Simulation summary

crystal; symmetry; case; theory; theoretical E_g (direct) [eV]; experiment
cubic CABB; -; -; optB86b-vdW; 2.27; Cs2AgBiBr6 (Fm-3m): smallest direct gap 2.5 eV (film, optical absorption)
eulytite-type BGO; -; r²SCAN-relaxed geometry; PBE0; 5.71; band gap 4.1 eV (eulytite, 298 K, approximate)
BiAgP2S6; P-1, No. 2; lattice parameters and atomic positions from r2SCAN+rVV10; G₀W₀@PBE; 2.16; band gap 1.7 eV (powder, 295 K, diffuse reflectance)
YCd4O10B3; Cm, No. 8; -; HSE06+D3; 4.01; -
KOH (caustic potash); P21/c, No. 14; -; r2SCAN meta-GGA; 4.56; -
CdSb-type zinc monoantimonide; -; r²SCAN-relaxed geometry; LC-ωPBE; 4.85; -
BiTl2P2S7; C2/c, No. 15; -; HSEsol; 2.88; -
marshite (cuprous iodide); -; -; r2SCANh; 2.45; band gap 3.12 eV (γ, zincblende, 0 K, direct)
orthorhombic SiS2; Ibam; -; r2SCANh; 4.33; -
orthorhombic zinc monoarsenide; -; -; BEEF-vdW; 0.61; -
LuCd4O10B3; Cm, No. 8; r²SCAN-relaxed geometry; an optimally tuned hybrid with spin-orbit coupling; 4.80; -
sphalerite (zinc(II) sulfide); -; -; revPBE; 2.03; band gap 3.54 eV (zincblende, 300 K, direct)
Cr2SiO4; Fddd; -; r2SCAN meta-GGA; 2.41; -
orthorhombic iron disilicide; -; -; DFT (PBE); 0.75; smallest direct gap 0.89 eV (β, 85 K, optical measurements)
rhombohedral potassium iodate; -; -; DFT (PBEsol); 2.16; KIO3 (P1): optical gap 4.02 eV (single crystal, 298 K, optical absorption edge)
InGdBa2Te5; Cmc21, No. 36; lattice parameters and atomic positions from r2SCAN+rVV10; PBE0; 2.02; -
claudetite I (diarsenic trioxide); -; lattice parameters and atomic positions from r2SCAN+rVV10; QSGW; 7.23; band gap 4.0 eV (monoclinic)
orthorhombic BeSiN2; Pna21; -; optB88-vdW; 5.45; -
CuP2; P21/c; on the r2SCAN structure; r2SCAN0; 2.32; -
SnTl2S3; C2/m, No. 12; -; rev-vdW-DF2; 0.73; band gap 1.44 eV (monoclinic)
half-Heusler lithium zinc phosphide; -; r²SCAN-relaxed geometry; G₀W₀@r2SCAN, plus r2SCAN's shift by spin-orbit coupling; 2.63; -
Cs2Sb; Pnma, No. 62; -; HSEsol; 0.84; -
cubic cesium trichlorostannate; -; -; rVV10; 0.85; band gap 2.83 eV (cubic perovskite, powder, 300 K, UV-visible diffuse reflectance)
CsScSe2O6; Pnma, No. 62; r²SCAN-relaxed geometry; HSE06 hybrid DFT; 5.89; optical gap 5.2 eV (298 K, UV-vis diffuse reflectance)
NaAl11O17; P63/mmc; -; PBE0; 7.23; band gap 6.0 eV (β-alumina)
InNaSe2; R-3m, No. 166; -; HSEsol; 2.12; -
CaTa4O11; P6322; -; r2SCANh; 5.01; band gap 4.4 eV (powder)
tausonite (strontium titanium oxide); -; -; DFT (PBEsol); 2.18; smallest direct gap 3.74 eV (photoelectrolysis quantum efficiency)
NaInO2 (sodium indate); R-3m, No. 166; -; LAK; 2.91; band gap 3.9 eV (powder)
MnPS3; C2/m; on the r2SCAN+rVV10 structure; B3LYP; 3.26; optical gap 3.0 eV (monoclinic)
NaCl (table salt); -; r²SCAN-relaxed geometry; G₀W₀@PBE; 8.19; band gap 8.97 eV
CdYCsSe3; Cmcm, No. 63; lattice parameters and atomic positions from r2SCAN+rVV10; PBE0; 3.80; optical gap 2.54 eV (for light along the 11.1 Å axis, at an unstated temperature, by optical absorption, on a single crystal)